crystal  space group  method  volume [Å3/atom]  expt.
Pt₄Ag₂SeS₅  #8  HSE06  19.4  -
HfZr3Ta2W2Si4  Pm  PBEsol  16.9  -
α-tin monosulfide  #62  rev-vdW-DF2  24.6  volume 24.54 Å³/atom (diffraction)
Pt2Pd4In  C2/m  PET-MAD-S 1.6 (machine-learned potential)  15.6  -
HfZr₂S₃Se₃  #8  PET-OMat-S+D3(BJ) (machine-learned potential)  23.1  -
Mg6Hg4SeSTe8  Pm  HSE06  32.5  -
SrCa₂Cu₉  #12  r2SCAN+D3(BJ)  15.9  -
NiCuF6  R-3  PBEsol  11.1  -
W₂Si  #162  PET-OMat-S (machine-learned potential)  18.0  -
UGe₃  #221  PBEsol  17.8  volume 18.60 Å³/atom (diffraction)
K₂PdSSe  #8  r2SCAN  25.7  -
ordered In₀.₂₅Ga₀.₇₅  #139  r2SCAN  20.1  -